Simulation summary

compound; symmetry; case; functional; remark; result; lab value
Pd4S; P-421c; +3.6% uniaxial strain along [100]; HSE06 hybrid DFT; -; lowest optical-branch frequency at the BZ center (negative for an imaginary mode) 38.69 cm^-1; -
Cs₂CdZrO₄; #82; -; optB88-vdW; -; average volume per atom 21.8 Å^3/atom; -
In₃VNi₂Se₆; #189; -; HSE06 hybrid DFT; -; average volume per atom 22.1 Å^3/atom; -
ScCa₂BiO₆; #146; -; QSGW; -; calculated direct band gap 5.374 eV; -
Na₂CdSnS₄; #82; -; SCAN+rVV10; -; calculated bandgap energy 2.34 eV; -
SrSn4Se5; Immm; -1% uniaxial strain along [010]; r2SCAN meta-GGA; -; "energy difference ΔE with respect to the unstrained lattice 1.157 meV/atom; uniaxial stress (tension positive) -1.341 GPa"; -
BN (boron nitride); #42; -; B3LYP; -; calculated direct band gap 6.341 eV; BN (hexagonal (layered), P63/mmc): smallest direct gap 6.42 eV (film, 300 K, photocurrent excitation spectroscopy)
ScOI (scandium oxyiodide); #12; -; MACE-MPA-0+D3(BJ) (machine-learned potential); -; enthalpy of formation -2.85 eV per atom; -
Ba₂CuO₂F₂; #139; shear strain of +1.8% between the [110] and [001] directions; DFT (PBEsol); -; lowest optical-branch frequency at the BZ center (negative for an imaginary mode) 82.57 cm^-1; -
AlGe₂Sb; #122; -; HSE06 hybrid DFT; without LO-TO splitting; maximum zone-center phonon frequency (no LO-TO splitting) 372 cm^-1; -
SrMgGa₄; #191; -; r2SCAN+SOC; -; average volume per atom 21.3 Å^3/atom; -
K₂MoF₅; #123; -; DFT (PBEsol); not the ground state; "elastic stiffness c11 31.86 GPa; elastic stiffness c12 7.36 GPa; elastic stiffness c13 5.99 GPa; elastic stiffness c33 152.2 GPa; elastic stiffness c44 -6.09 GPa"; -
KGaGeSe₄; #82; -; r2SCAN meta-GGA; doubtful; directionally averaged hole effective mass (harmonic mean) 1.672 m_0; -
Sc₂CdGa; #225; in the unit cell of Sc₂ZnGa; HSE06 hybrid DFT; -; "density of states N(E) averaged over approximately EF ± 0.2 eV 0.499 states/eV per atom; ⟨vF⟩ 4.258 10⁵ m/s"; -
AcBr₂I; #63; -; r2SCAN meta-GGA; -; average electron effective mass 0.62 m_0; -
PbSnSSe; R3m; +2.4% biaxial strain in the (0001) plane; DFT-LDA; without LO-TO splitting; maximum zone-center phonon frequency (no LO-TO splitting) 222 cm^-1; -
Ag₃AlGa₂Se₆; #157; -; DFT (PBEsol); -; average volume per atom 21.2 Å^3/atom; -
Pb₂MgSnTe₄; #160; -; PET-MAD-S 1.6 (machine-learned potential); -; bulk modulus K 40 GPa; -
HfVPtS6; P3m1; -; DFT (PBEsol); -; magnetic moment 0.12 μB/atom; -
HfPt₄Se₉Te; #156; (0001) biaxial strain, ε = +1.6%; rMS-RPBEl; -; density of states N(E) averaged over approximately EF ± 0.4 eV 0.250 states/eV per atom; -
In₄NAs₂Sb; #121; 0.5 GPa; r2SCAN meta-GGA; -; average volume per atom 25.7 Å^3/atom; -
AuCuAl2Se4; I-4; -; DFT (PBEsol); -; "elastic stiffness c13 61.54 GPa; elastic stiffness c33 91.82 GPa; elastic stiffness c44 24.78 GPa; Poisson's ratio (Voigt–Reuss–Hill average) 0.361; longitudinal wave velocity of the polycrystalline aggregate 4.159 km/s; transverse elastic wave velocity in the polycrystal 1.937 km/s"; -
cinnabar (HgS); P3221; +1.6% biaxial strain in the (11-20) plane; HSE06+D3(BJ); -; "calculated direct band gap 2.258 eV; energy difference ΔE with respect to the unstrained lattice 2.023 meV/atom; mean in-plane stress σ∥ (positive = tensile) 0.870 GPa"; unstrained HgS (P3221): band gap 2.0 eV
YZrTi₂P₂; #107; -; HSE12s; -; calculated bandgap energy 0.00 eV; -